Q: What does r²SCAN give for NbFe2 (space group Fd-3m)?
A: The volume is 14 Å³ per atom.

Task: estimate the r²SCAN result for Hf4Nb2Ga3C3 (space group C2/c).
Answer: volume 16 Å³ per atom

Q: What does r²SCAN give for CrMnB (space group No. 15)?
A: The volume is 9 Å³ per atom.

Q: What does r2SCAN+rVV10 give for FrHgCl₂ (space group No. 107)?
A: The volume is 34 Å³ per atom.

Q: What does r²SCAN give for Y₄PdPt₅ (space group No. 12)?
A: The volume is 20 Å³ per atom.

Task: estimate the r²SCAN result for Cu5Te2S2 (space group C2/m).
Answer: volume 20 Å³ per atom

Task: estimate the r²SCAN result for HfTiCu₂Ge₄ (space group No. 99).
Answer: volume 16 Å³ per atom

Q: What does r2SCAN+rVV10 give for K₂NaErBr₆ (space group No. 14)?
A: The volume is 32 Å³ per atom.

Q: What does r²SCAN give for inverse perovskite LiSrH₃ (space group No. 221)?
A: The volume is 11 Å³ per atom.

Task: estimate the r²SCAN result for TaNb₃Mo (space group No. 2).
Answer: volume 18 Å³ per atom

Q: What does r2SCAN+rVV10 give for TlMnNpSe₃ (space group No. 11)?
A: The volume is 29 Å³ per atom.

Task: estimate the r2SCAN+rVV10 result for C11H11ClNO5Re (space group Pc).
Answer: volume 11 Å³ per atom

Task: estimate the r2SCAN+rVV10 result for Rb₂Sc₂SnS₆ (space group No. 12).
Answer: volume 26 Å³ per atom

Task: estimate the r²SCAN result for TaRuSb (space group F-43m).
Answer: volume 19 Å³ per atom

Q: What does r²SCAN give for Y₄RhS₃ (space group No. 65)?
A: The volume is 22 Å³ per atom.

Q: What does r²SCAN give for Sc3ZrAl8 (space group P3m1)?
A: The volume is 18 Å³ per atom.

Q: What does r2SCAN+rVV10 give for KYbBr₃ (space group No. 8)?
A: The volume is 36 Å³ per atom.

Q: What does r²SCAN give for Y₃Ru₃Zn (space group No. 63)?
A: The volume is 21 Å³ per atom.

Task: estimate the r²SCAN result for La4NiAg (space group P21/m).
Answer: volume 30 Å³ per atom

Task: estimate the r²SCAN result for Y₂AgSn (space group No. 11).
Answer: volume 26 Å³ per atom

Q: What does r²SCAN give for Ti₃NbZn₄ (space group No. 47)?
A: The volume is 15 Å³ per atom.

Task: estimate the r2SCAN+U result for Li₃Nb₂VO₆ (space group No. 12).
Answer: volume 10 Å³ per atom

Task: estimate the r2SCAN+rVV10 result for C₁₆H₁₀F₄O₂S₂ (space group No. 15).
Answer: volume 11 Å³ per atom

Q: What does r2SCAN+rVV10 give for TlBiP₂Se₆ (space group No. 14)?
A: The volume is 27 Å³ per atom.
Experiment gives it a volume of 26.17 Å³/atom (293 K, diffraction).

Q: What does r²SCAN give for CaSF (space group No. 139)?
A: The volume is 18 Å³ per atom.

Task: estimate the r²SCAN result for Zr₃RuB₇ (space group No. 63).
Answer: volume 10 Å³ per atom

Q: What does r2SCAN+U give for Cs₂NpBr₂Cl₄ (space group No. 139)?
A: The volume is 36 Å³ per atom.

Task: estimate the r2SCAN+rVV10 result for C6H12MgO14P2 (space group P-1).
Answer: volume 9 Å³ per atom
As measured, C6H12MgO14P2 (P-1) has a volume of 9.54 Å³/atom (diffraction).

Task: estimate the r²SCAN result for La₄Ag₃Au (space group No. 25).
Answer: volume 28 Å³ per atom

Task: estimate the r²SCAN result for BiOF (space group No. 62).
Answer: volume 15 Å³ per atom
When BiOF (P4/nmm) is measured, the volume is 14.66 Å³/atom (diffraction).

Q: What does r²SCAN give for BaZn₂In₂ (space group No. 129)?
A: The volume is 26 Å³ per atom.

Q: What does r²SCAN give for MnPd₅ (space group No. 189)?
A: The volume is 15 Å³ per atom.